DFT results

Formula	Space group	Case	Theory	Remark	Result	measured
MgIn$_{3}$Ga$_{2}$O$_{8}$	Imm2, #44	-	r2SCAN+D3(BJ)	doubtful: it includes the strain energy of another functional's geometry	mixing enthalpy with respect to F-43m MgGa$_{5}$O$_{8}$ and F-43m MgIn$_{5}$O$_{8}$ 17.65 meV/atom	-
HfV$_{2}$SnS$_{8}$	Pm, #6	two-dimensional crystal, 2 layers	rVV10	-	cleavage energy 0.43 J/m^2	-
In3Se2	R-3m	neutral Ar interstitial, 35-atom cell	TASK	-	density of states within about 0.4 eV of the Fermi energy 0.190 states/eV per atom	-
ZrPd6Bi	P4/mmm	Pb substituting for Bi, 1 in 4	PET-OMat-S (machine-learned potential)	-	ΔE$_{sub}$ -0.30 eV	-
YScAu$_{2}$Ga$_{2}$	P-3m1, #164	(11-20)-oriented surface, 8.8 Å film	r2SCAN+SOC	-	work function Φ 4.36 eV	-
Ag$_{5}$Cu$_{4}$	Fmmm, #69	-	r2SCAN	-	a 4.048 Å; unit cell dimension b 4.064 Å; c 32.17 Å; mass per unit volume 9.960 g/cc; ⟨d$_{NN}$⟩ 2.645 Å; shortest interatomic distance 2.456 Å	-
chalcopyrite CuAlSe2	I-42d	Fe substituting for Cu, 1 in 8	HSE06	-	computed gap between the highest occupied and lowest unoccupied levels 1.299 eV; net magnetic moment of the simulation cell (spin only) 3 μ_B; largest single-site spin moment (m$_{max}$) 2.780 μ_B	-
SnPt$_{2}$O$_{6}$	C2/m, #12	two-dimensional crystal, 2 layers	PBEsol	-	hole conductivity effective mass (directional harmonic mean) 1.696 m₀	-
In$_{2}$Ag$_{4}$BiSb	Amm2, #38	-	HSE06	-	density of states within about 0.4 eV of the Fermi energy 0.296 states/eV per atom	-
La4N2O3	C2/m	-	r2SCAN	-	average electron effective mass 1.02 m₀	-
Li$_{2}$PdBr$_{6}$	P-31m, #162	two-dimensional crystal, 3 layers	rVV10	-	cleavage energy 0.26 J/m^2	-
ZrTa2Si2	P4/mbm	(100) surface, 10.3 Å film	PBEsol	-	density of states within about 0.2 eV of the Fermi energy 0.727 states/eV per atom	-
MnCo$_{2}$Sn	P4/mmm, #123	-	r2SCAN	-	density of states within about 0.4 eV of the Fermi energy 0.733 states/eV per atom; DOS spin polarization near E$_{F}$ -11.47 %; largest single-site spin moment (m$_{max}$) 3.486 μ_B	MnCo2Sn (L2_1, Fm-3m): ordered moment 4 μB (for Mn)
NbMn$_{2}$S$_{6}$	C2/m, #12	-	r2SCAN+rVV10	doubtful: it includes the strain energy of another functional's geometry	formation energy per atom -0.99 eV atom⁻¹	-
orthorhombic Bi$_{2}$SiO$_{5}$	Cmc2$_{1}$, #36	-	r2SCAN	-	computed largest eigenvalue gap in the neighborhood of the Fermi level 3.308 eV; computed gap between the highest occupied and lowest unoccupied levels 3.308 eV	-
CaLaCuTe3	P21/m	(010) surface, 8.6 Å film	HSE06	-	surface formation energy 0.53 J/m^2	-
GaGe2Bi	I-42d	As substituting for Ge, 1 in 16	PBEsol	-	ΔE$_{sub}$ 0.00 eV	-
UWC$_{2}$	Pnma, #62	(001)-oriented surface, 11.0 Å film	PBEsol+SOC	doubtful: it includes the strain energy of another functional's geometry	surface formation energy 3.38 J/m^2	-
TaNbVW$_{9}$	Imm2, #44	-	PBEsol	-	computed energy band gap 0.00 eV	-
La$_{2}$NiCuGe$_{2}$	P-6m2, #187	-	SevenNet-l3i5 (machine-learned potential)	-	bulk elastic modulus 80 GPa	-
SnHf$_{2}$MoS$_{8}$	C2/m, #12	neutral Li interstitial, 24-atom cell	SG4	-	density of states within about 0.4 eV of the Fermi energy 0.377 states/eV per atom	-
Cu$_{2}$In	Fd-3m, #227	Mg replacing In, 1 in 8	HSE06	doubtful	ΔE$_{sub}$ -0.25 eV	-
ε-FeSi-type NiSi	-	Fe replacing Ni, 1 in 16	LAK	doubtful: it includes the strain energy of another functional's geometry	ΔE$_{sub}$ 0.18 eV	-
4H-Ag	-	(10-11)-oriented surface, 11.4 Å film	PBEsol	-	computed energy band gap 0.00 eV	bulk Ag (Fm-3m): band gap 0 eV (a metal, no gap)
Mn4Al3	I4/mmm	-	PBEsol	-	C33 231.7 GPa; C44 189.8 GPa; ν$_{VRH}$ 0.238; longitudinal wave velocity of the polycrystalline aggregate 7.586 km/s; v$_{t}$ (polycrystal) 4.446 km/s; θ$_{D}$^el 646.2 K	-
LaBiO4	C2/c	(001) surface, 10.3 Å film	SCAN+rVV10	-	computed energy band gap 1.22 eV	-
BaHgSnS4	Ama2	Cs substituting for Ba, 1 in 4	PET-MAD-S 1.6 (machine-learned potential)	-	ΔE$_{sub}$ 3.49 eV	-
LiRhS$_{2}$	P-3m1, #164	(10-10)-oriented surface, 12.4 Å film	r2SCAN	-	ionization potential 5.58 eV	-
Pd$_{2}$Au$_{8}$Al	C2/m, #12	-	r2SCAN	-	formation energy per atom -0.15 eV atom⁻¹	-
CsNa2Bi	Fm-3m	(110) surface, 8.6 Å film	PBEsol	-	surface formation energy 0.30 J/m^2	-
Pd$_{4}$In$_{3}$	R-3, #148	Ag replacing In, 1 in 12	BEEF-vdW	doubtful: it includes the strain energy of another functional's geometry	ΔE$_{sub}$ 0.70 eV	-
BaCuSF	P4/nmm	-	HSE06	-	computed energy band gap 2.83 eV	band gap 3.2 eV (P4/nmm, 298 K, bulk, undoped)